Calculated properties

When La4GeTe3 (Pm-3m, No. 221) is calculated with r²SCAN+rVV10, the elastic shear modulus is 32 GPa and the E-modulus is 82 GPa.
When lithiated spinel LiTiO2 is calculated with r²SCAN, for the best-conducting or the mean polarisation (remark: above a zero of ε1 at 0.38 eV that is too damped to count), the lowest plasmon excitation energy (polarization-averaged or polarized along the best-conducting direction) is 2.18 eV.
We ran DFT-r2SCAN on chalcopyrite AGS and found that its κL along a at room temperature (BTE, r2SCAN) is 1.07 W/mK, its lattice contribution to the thermal conductivity along b at room temperature (Boltzmann transport, r2SCAN meta-GGA) is 1.07 W/mK, its κph ∥ c (300 K, BTE, r2SCAN) is 0.94 W/mK, its thermal-conductivity-weighted median phonon mean free path at room temperature from r2SCAN BTE calculations is 11.9 nm, its Tr(κL)/3 of the isotopically pure material at room temperature (BTE, r2SCAN functional) is 1.03 W/mK and its r2SCAN BTE 4ph share of heat-carrying phonon scattering at room temperature is 32.6 %. When it is measured, the thermal conductivity is 1.5 W/(m K) (in the basal plane, 300 K) and the thermal conductivity is 1.4 W/(m K) (along c, 293 K).
When Ti2VO4 (C2/c, No. 15) is calculated with r²SCAN+U with independent particles and r²SCAN+U's gap, where absorption reaches 1 per μm, the photon energy at α = 1 × 10⁴ cm⁻¹ is 1.28 eV.
When a (021)-oriented surface of Mo5Cr11 (Pm, No. 6) is calculated with r²SCAN+rVV10, the γ_surf is 3.16 J m⁻².
We ran DFT-r2SCAN on Sc10Ge3Te3 (P-62m, No. 189) and found that its incompressibility is 82 GPa.
When Cs2Mg3Te4 (Ibam, No. 72) is calculated with DFT-r2SCAN, the volume per atom is 38.5 Å3/atom.
When the (116) surface of Zr2Zn (I4/mmm) is calculated with DFT-r2SCAN, the γ_surf is 1.79 J m⁻².
When Ag3SbTe3 (R-3) (temperature: 300, carriers: holes, doping: 19) is calculated with strained cells' stresses (r²SCAN+rVV10), the AMSET input longitudinal modulus is 64 GPa.
When U2NiGe2 (C2/m, No. 12) is calculated with DFT-r2SCAN, the theoretical density is 12.09 g/cm3, the formation energy ΔEcp relative to the most competing phases is 41 meV atom⁻¹, the cohesive energy (E_coh) is 5.10 eV per atom and the density of states at the Fermi energy is 0.69 per eV per atom.
When Zr4PbC3 (R-3m) is calculated with DFT-r2SCAN, the elastic shear modulus is 92 GPa and the E-modulus is 231 GPa.
We ran DFT-HSE06 on CuGeAsTe (I212121, No. 24) (temperature: 300) and found that its lattice thermal conductivity along the most conductive direction at room temperature from the Boltzmann transport equation with HSE06 is 7.84 W/mK, its κL,avg (300 K, isotopically pure, BTE, HSE06) is 7.48 W/mK, its proportion of heat-carrying phonon scattering due to 4-phonon interactions at room temperature (Peierls-Boltzmann equation, HSE06 hybrid functional) is 9.3 %, its mean free path above which phonons carry half of the heat at room temperature (Boltzmann transport, HSE06) is 107.5 nm, its κ_lat (a axis, 300 K, HSE06 BTE) is 7.84 W/mK and its bb component of the lattice thermal conductivity tensor at room temperature (BTE with HSE06 force constants) is 7.27 W/mK.